Calculated properties

Q: What does GGA-PBE give for the (010) surface of BaSe2 [C2/c] (7.2 Å film)?
A: The VBM depth below vacuum is 3.5 eV.

Q: What does PBE0@PBE give for the (10-10) facet of PbCa2F6 [P-3m1, #164] (film 13.9 angstroms in thickness)?
A: The VBM depth below vacuum is 8.2 eV.

Task: estimate the r²SCAN result for a sheet of PtZrS2Se2 (remark: doubtful).
Answer: VBM depth below vacuum 5.9 eV

Q: What does GGA-PBEsol give for the (11-20) facet of In2SrP2 [P63/mmc, #194] (film 8.2 angstroms in thickness)?
A: The VBM depth below vacuum is 3.7 eV.

Task: estimate the GGA-PBE result for the (0001) facet of quartz (silica) [P3221, #154] (film 7.3 angstroms in thickness).
Answer: VBM depth below vacuum 8.2 eV
Experimentally, SiO2 (amorphous) has an ionisation energy of 9.4 eV.

Task: estimate the GGA-PBEsol result for a sheet of Al2SeS [R3m] (3 layers) (remark: doubtful).
Answer: VBM depth below vacuum 5.6 eV

Task: estimate the TPSS result for a sheet of magnesium iodide.
Answer: VBM depth below vacuum 6.5 eV

Q: What does vdW-DF-cx give for the (010) surface of Mg2Be4P3N [Cm] (5.3 Å film)?
A: The VBM depth below vacuum is 4.8 eV.

Task: estimate the HSE06@PBE result for the (0 1 0) facet of monoclinic zirconia [P21/c, #14] (film 7.8 angstroms in thickness).
Answer: VBM depth below vacuum 4.9 eV

Task: estimate the optB86b-vdW result for a sheet of rhombohedral molybdenum disulfide (1L nanosheet).
Answer: VBM depth below vacuum 6.1 eV
Experimentally, MoS2 (2H monolayer, P63/mmc) has an ionisation energy of 6.02 eV (monolayer, UPS).

Task: estimate the GGA-PBEsol result for the (11-20) facet of AlInCu2O4 [R-3m, #166] (film 7.7 angstroms in thickness).
Answer: VBM depth below vacuum 4.5 eV

Q: What does DFT-LDA give for the (11-20) surface of Pb3C2Ge [P3m1] (8.0 Å film)?
A: The VBM depth below vacuum is 4.3 eV.

Task: estimate the PBE+D3(BJ) result for a sheet of bismuth tellurochloride [P63mc, #186] (3L) (remark: doubtful).
Answer: VBM depth below vacuum 6.9 eV

Task: estimate the r²SCAN result for the (11-20) surface of Ca2PI [R-3m] (12.9 Å film).
Answer: VBM depth below vacuum 4.0 eV

Q: What does HSE give for the (11-20) facet of HfBaN2 [R3m, #160] (film 5.5 angstroms in thickness)?
A: The VBM depth below vacuum is 3.3 eV.

Task: estimate the HSE06@PBE result for the (1 0 0) facet of GeSi4 [C2/m, #12] (11.3-Å-thick slab passivated with hydrogen).
Answer: VBM depth below vacuum 5.1 eV